DFT results

Crystal, Space group, Case, Theory, Average volume per atom [Å³ per atom], lab value
hexagonal Co₂Sn₂Ge, "P6/mmm, #191", no spin, DFT-r2SCAN, 18.9, -
monoclinic GeIr₂O₆, "P2₁/c, #14", -, DFT-r2SCAN, 10.2, -
Sn3O5, P21/c, -, r²SCAN+rVV10, 13.6, -
tetragonal ScFeC, "P4₂/mmc, #131", -, DFT-r2SCAN, 13.5, -
monoclinic AuSbTe₃, "C2/m, #12", no spin, r²SCAN+rVV10, 27.8, -
α-PbO2-type MnF₂, -, -, r²SCAN+U+rVV10, 12.7, MnF2 (P42/mnm): volume 13.11 Å³/atom (diffraction)
trigonal VCo₃Zn₂, "P3̄m1, #164", -, DFT-r2SCAN, 11.7, -
rhombohedral Co₂FeOsO₆, "R3, #146", -, r²SCAN+U, 10.5, -